Ti<sub>3</sub>Ta<sub>2</sub>NbC<sub>6</sub>(100) surface [No. 12], 14.0 Å film | DFT-PBEsol | work function: 4.0 eV
TiVC<sub>2</sub>(110) surface [No. 123], 12.6 Å film | DFT (LDA) | work function: 4.3 eV
BaMnAu2 [P4/mmm], (110) surface, 4.9 Å film | DFT-PBEsol | work function: 2.7 eV
Co<sub>2</sub>AsSb(010) surface [No. 8], 16.4 Å film | DFT (r2SCAN) | work function: 5.0 eV
Nb<sub>2</sub>Cr<sub>2</sub>CN(110) surface [No. 99], 4.3 Å film | DFT (r2SCAN) (remark: doubtful) | work function: 3.9 eV
B2 GaCo [Pm-3m], (110) surface, 12.2 Å film | DFT-PBEsol | work function: 4.9 eV
B2 MgSc(110) surface, 7.6 Å film | RPBE | work function: 3.7 eV
MnP-type PtSi(001) surface, 11.8 Å film | DFT-PBEsol | work function: 4.8 eV [experimental value: PtSi (Pnma): work function 4.97 eV]
PbSnSe<sub>2</sub>Te [No. 160], nanosheet, 1 layer | DFT (LDA) (remark: doubtful) | work function: 5.6 eV
Co<sub>5</sub>Pt(001) surface [No. 10], 6.1 Å film | DFT-PBEsol | work function: 5.2 eV
TiNbGe<sub>2</sub>Si<sub>2</sub>(100) surface [No. 5], 6.4 Å film | DFT-PBE | work function: 4.1 eV
hcp Sc(10-10) surface [No. 194], 8.6 Å film | r²SCAN+rVV10 | work function: 3.7 eV [experimental value: Sc (P63/mmc): work function 3.5 eV]
C, nanosheet | hybrid DFT (HSE06) (remark: doubtful) | work function: 4.3 eV
FeGa<sub>3</sub>(001) surface [No. 136], 16.2 Å film | DFT (LDA) | work function: 4.7 eV
PdPt, thin (101)-oriented layer, about 11 Å thick ({111} on the underlying cubic axes), with Rh for the outermost Pd | DFT-PBE | work function: 5.4 eV
alpha-YAl<sub>3</sub>(0001) surface, 4.6 Å film | DFT-PBE | work function: 3.3 eV